Computed values

Task: estimate the DFT-PBE result for wurtzite gallium(III) phosphide.
Answer: volumetric mass density 4.008 g/cm^3, nearest-neighbor distance averaged over all atoms 2.381 angstrom, lattice parameter along the a axis 3.881 angstrom, unit cell dimension c 6.396 angstrom and average distance from the Ga site to its 4 nearest neighbors 2.384 angstrom
Experimentally, GaP (P63mc) has a = 3.842, c = 6.335 Å (nanostructure, synchrotron X-ray diffraction). Experimentally, GaP (cubic -43m, F-43m) has a density of 4130 kg/m³.

Q: What does DFT-PBE give for the nickel hafnium oxide NiHfO₃ (space group No. 148) (ferromagnetic (10-10) sheets with alternating magnetization)?
A: The volumetric mass density is 8.278 g/cm^3 and the nearest-neighbor distance averaged over all atoms is 2.046 angstrom.